Computed values

NbZrP (Pnma) / r2SCAN / total solar absorptance of a smooth, flat surface 44 % / plasmonic quality factor −ε$_1$/ε$_2$ at 450 nm 0.02 / reflectivity at 450 nm 51 % / polarised reflectance contrast ΔR at 450 nm 2 points
AuK$_2$Sb (Cmcm) / r2SCAN+rVV10 / total magnetic moment per atom 0.00 μ_B/atom
GaZn$_2$Nb (P4$_2$/mmc) / r2SCAN / electrical resistivity of a square nanowire 8 nm wide at 300 K (r2SCAN) 26.7 μΩ cm
TcRh2 (P63/mmc) / r2SCAN / phonon-limited resistivity along the most conductive direction at 300 K 8.92 μΩ cm / resistivity anisotropy ρ$_{max}$/ρ$_{min}$ 3.19 / phonon contribution to the resistivity at 77 K (Ziman formula, r2SCAN meta-GGA) 1.43 μΩ cm / temperature coefficient of resistivity (TCR) due to electron-phonon scattering at 300 K, calculated with r2SCAN 0.373 % per K / τ$_{Drude}$ (300 K, r2SCAN) 7.6 fs / intraband plasma energy at the r2SCAN level 7.45 eV
rutile TaO2 (P42/mnm) / HSE06 / calculated band gap 0.00 eV; vs measured: TaO2 (P42/mnm): band gap 0.3 eV (film, spectroscopic ellipsometry)
lithium zinc nitride (LiZnN) (P4$_2$/mmc) / rev-vdW-DF2 / ρ$_{calc}$ 4.81 g/cm³ / density of states at the Fermi energy 0.001 per eV per atom; vs measured: LiZnN (antifluorite type, F-43m): density 4.61 g/cm³
NbNaO$_2$ (P6$_3$/mmc) / DD-r2SCANH with spin-orbit coupling / calculated band gap 2.43 eV
ZnLi$_2$Ge$_3$ (Pmn2$_1$) / r2SCAN, from the optical spectrum / intraband plasma frequency 1.65 eV
NbAgRb$_2$Te$_4$ (Fddd) / r2SCAN+rVV10 / total magnetic moment per atom 0.00 μ_B/atom
NaVMoO6 (P21/m) / r2SCAN / average volume per atom 13.0 Å^3/atom
Ga$_2$Mg$_2$La (I4/mmm) / PBEsol / total magnetic moment per atom 0.00 μ_B/atom
NaAl(CN2)2 (C2/m) / r2SCAN+rVV10 / formation energy -0.61 eV per atom
AlPtSr (Pnma) / r2SCAN / total magnetic moment per atom 0.00 μ_B/atom
calcium pyrovanadate (Ca$_2$V$_2$O$_7$) (C2/m) / r2SCAN / average volume per atom 14.7 Å^3/atom
ordered Sr$_{0.5}$Ca$_{0.5}$TeO$_3$ (P$\bar{1}$) / r2SCAN / effective mass of electrons 1.48 m0
Li2AgAl5 (P4/mmm) / r2SCAN / ρ$_{calc}$ 3.31 g/cm³ / formation energy with respect to competing phases 70 meV atom⁻¹ / E$_{coh}$ per atom 3.07 eV per atom / density of states at the Fermi energy 0.30 per eV per atom